First-principles data

PET-OMat-S (machine-learned potential) predicts that LaPd4Al3 (C2/m) has a V/N of 18.0 Å³/atom.
DFT-PBEsol gives Cd5Al2 (C2/c) a V/N of 20.2 Å³/atom.
DFT (r2SCAN) gives BaSr2CaMg4Co4Sn8 (I4/mmm) a V/N of 24.0 Å³/atom.
PET-MAD-S 1.6 (machine-learned potential) gives B4PBiSb2 (Pmm2) a V/N of 16.8 Å³/atom.
DFT-PBEsol gives NpTe (Fm-3m) a V/N of 28.1 Å³/atom.
DFT (r2SCAN) gives Ba3MgTa2S9 (P-3m1) a V/N of 23.7 Å³/atom.
r²SCANh gives K2S5 (C2/m) a V/N of 24.8 Å³/atom. Experimentally, K2S5 (P212121) has a volume of 26.66 Å³/atom (diffraction).
DFT-PBEsol gives Ta6O (C2/m) a V/N of 16.1 Å³/atom.
rev-vdW-DF2 predicts that HfPtS4 (C2/m) has a V/N of 20.6 Å³/atom.
SevenNet-l3i5 (machine-learned potential) gives wurtzite-stannite Cu2HgSiS4 a V/N of 19.7 Å³/atom.
PET-OMat-S (machine-learned potential) predicts that Ti2Fe2RhPtAl2 (P-4m2) has a V/N of 13.5 Å³/atom.
PET-OMat-S (machine-learned potential) gives NdPd2Ge2 (I4/mmm) a V/N of 19.3 Å³/atom.
DFT-PBEsol gives Pb2ZrTiO6 (P4mm) a V/N of 13.4 Å³/atom.
optB88-vdW gives NbTi3P2 (I4mm) a V/N of 15.0 Å³/atom.
PET-MAD-S 1.6 (machine-learned potential) gives PbSnSeTe (P4mm) (under uniaxial strain of +3% in the [001] direction) a V/N of 32.3 Å³/atom.
SG4 gives La4Zn2Ga (R-3m) a V/N of 27.3 Å³/atom.
SevenNet-l3i5 (machine-learned potential) gives SrMnIrAs2 (F222) (under uniaxial strain of -1.6% in the [001] direction) a V/N of 20.0 Å³/atom.
DFT (r2SCAN) gives SrBiFeTiO6 (R3) (remark: not the ground state) a V/N of 12.4 Å³/atom.
PET-OMat-S (machine-learned potential) predicts that CaPd2SiP (I4mm) (under uniaxial strain of -1% in the [100] direction) has a V/N of 17.2 Å³/atom.
PET-OMat-S (machine-learned potential) gives LuTi2Ir2 (I4/mmm) a V/N of 19.1 Å³/atom.
PET-OMAD-S+D3(BJ) (machine-learned potential) gives HfOI2 (R3m) (at 1.5 GPa) a V/N of 21.6 Å³/atom.
r²SCAN+rVV10 predicts that C2H8ClNOGe (P-1) (P = 4.5 GPa) has a V/N of 8.6 Å³/atom.
PET-OMat-S (machine-learned potential) predicts that MnCo2Zn3 (Cmmm) has a V/N of 12.6 Å³/atom.
rev-vdW-DF2 predicts that GaAlSe2 (P-6m2) ((0001)-plane biaxial strain: -2%) has a V/N of 24.3 Å³/atom.